Computed values

tetragonal calcium fluoride (CaF$_{2}$) in I4$_{1}$/amd by PBE -> heat of formation -3.87 eV atom⁻¹; vs experimental value: CaF2 (fluorite, Fm-3m): formation enthalpy -1219.6 kJ/mol, or -4.2134 eV/atom (298 K)
orthorhombic potassium silver iron telluride (KAgFeTe$_{2}$) in Cmme by r²SCAN -> cell volume per atom 29.0 Å^3/atom
SbTeI in C2/m by r²SCANh -> heat of formation -0.27 eV atom⁻¹; vs experimental value: formation enthalpy -55.9 kJ/mol, or -0.193 eV per atom (at 298 K, by electromotive force measurements)
hexagonal francium manganese fluoride (FrMnF$_{3}$) in P6$_{3}$/mmc by r²SCAN+U -> heat of formation -2.93 eV atom⁻¹
orthorhombic HfTi$_{2}$N$_{3}$Cl$_{3}$ in Pmmn by r²SCAN+rVV10 -> cell volume per atom 17.6 Å^3/atom
tetragonal K$_{2}$TcOF$_{4}$ in P4/mmm by r²SCAN -> density 3.28 g/cm^3, ΔE vs. competing phases 0 meV atom⁻¹, atomisation energy per atom 4.45 eV atom⁻¹
orthorhombic Cs$_{5}$U$_{2}$S$_{4}$ICl$_{8}$ in Immm by r²SCAN+rVV10 -> cell volume per atom 33.5 Å^3/atom
hexagonal potassium gallium germanide (KGaGe) in P6$_{3}$/mmc by r²SCAN+rVV10 -> cell volume per atom 27.4 Å^3/atom
triclinic beryllium nickel fluoride (BeNi$_{2}$F$_{9}$) in P1 by r²SCAN+U -> density 3.97 g/cm^3, ΔE vs. competing phases 62 meV atom⁻¹
tetragonal sodium gold sulfide (NaAuS) in P4$_{2}$/ncm by r²SCAN+rVV10 -> density 6.19 g/cm^3, ΔE vs. competing phases 30 meV atom⁻¹, atomisation energy per atom 3.39 eV atom⁻¹
orthorhombic zinc beryllium nitride (ZnBe$_{2}$N$_{2}$) in Amm2 by HSE06, on the structure from HSE06 -> ε$_{∞}$ (HSE06) 4.78
orthorhombic strontium vanadium manganese boride (SrVMnB$_{6}$) in Imm2, non-spin-polarized by r²SCAN -> density 4.96 g/cm^3, atomisation energy per atom 5.63 eV atom⁻¹, electronic DOS g(E$_{F}$) 0.488 per eV per atom
triclinic BeHF in P$\bar{1}$ by r²SCAN -> density 1.53 g/cm^3, ΔE vs. competing phases 32 meV atom⁻¹, atomisation energy per atom 4.10 eV atom⁻¹
LiPbOBr in Pnma by DD-r²SCANH with spin-orbit coupling -> smallest vertical gap relative to the band gap E$_{g}$, both from DD-r2SCANH 0.00 eV
orthorhombic RhBi$_{3}$ intermetallic in Pnma by r²SCAN -> cell volume per atom 25.7 Å^3/atom
monoclinic manganese chromium oxide (MnCr$_{2}$O$_{7}$) in C2 by r²SCAN+U -> largest atomic magnetic moment 4.05 μB, saturation magnetization 0.41 T, E(lowest non-FM order) − E(FM) 0.0 meV per magnetic atom